monoclinic TiTaSi3C5 (space group Cm, monoclinic) (-2% uniaxial strain along [001]) was studied in r2SCAN, where its maximum distance from Ta to its first-shell neighbors equals 2.068 Å and its average lateral strain equals 0.488 %. rhombohedral Al2MgGeO6 (space group R-3, rhombohedral) was studied in BLYP, where its m_e* equals 0.43 m0. tetragonal PdAuBaGe2 (space group I-4m2, tetragonal) was studied in TM (remark: doubtful: the cell isn't fully relaxed), where its volume per atom equals 21.3 Å^3/atom. Within HSE06, trigonal BiMgKI6 (space group P312, trigonal) (at 3 GPa) is found to have a calculated minimum direct band gap of 3.467 eV and a m_h* (harmonic average over directions) of 1.455 m0. WPbO4 (space group P213) was studied in PET-OMat-S (machine-learned potential), where its K_0 equals 27 GPa. Measurements on WPbO4 (I41/a) find a bulk modulus of 66 GPa (powder, equation of state fitted to measured pressure-volume data). orthorhombic GaIn7P2As6 (space group Pmm2, orthorhombic) was studied in PET-MAD-S 1.6 (machine-learned potential), where its volume per atom equals 27.0 Å^3/atom. Within HSEsol, UGe2 (space group Cmmm) is found to have a calculated electronic band gap of 0.00 eV. In experiments on UGe2 (Cmmm), the band gap is 0 eV (a metal, no gap). rhombohedral Ga2MgGeO6 (space group R-3, rhombohedral) was studied in r2SCAN+rVV10 (remark: doubtful: it includes the strain energy of another functional's geometry), where its heat of formation equals -2.25 eV atom⁻¹. orthorhombic Pd4Hf3Si4 (space group Immm, orthorhombic) (on the lattice of Nb3Pd4Si4) was studied in HSE06 (remark: doubtful: the average over energy may be far from the value at the Fermi level itself, and can even change the other way), where its electronic DOS in a window of about ±0.4 eV centered on the Fermi energy equals 0.231 states/eV per atom. Within HSE06, Cs2Zn2SbP (space group P-6m2) is found to have an optical absorption threshold at 10 per micron of 1.926 eV, a reflectivity R(λ = 589 nm) of 29.11 %, a refractive index at 589 nm of 3.227, an extinction coefficient at 589 nm of 0.585, a refractive index at 193 nm of 1.537 and an extinction coefficient at 193 nm of 1.642. YSe (space group Fm-3m) (on the lattice of YS) was studied in r2SCAN+SOC, where its electronic DOS in a window of about ±0.2 eV centered on the Fermi energy equals 0.416 states/eV per atom and its mean carrier speed at the Fermi energy equals 9.791 10⁵ m/s. VZrInAl (space group P4mm) was studied in r2SCAN, where its electronic DOS in a window of about ±0.2 eV centered on the Fermi energy equals 0.602 states/eV per atom. NbCoCu4 (space group F-43m) was studied in BEEF-vdW, where its volume per atom equals 12.9 Å^3/atom. Within RPA@r2SCAN, tetragonal Ca2Cs2PAs (space group P4mm, tetragonal) is found to have a heat of formation of -0.98 eV atom⁻¹. Within HSE06, ZnPbTi4N2 (space group P-6m2) (+1.6% biaxial strain in the (0001) plane) is found to have a calculated electronic band gap of 0.00 eV. Within PBEsol, tetragonal CuIrFe4Ge2 (space group P-4m2, tetragonal) is found to have a net magnetization of 1.05 μB/atom.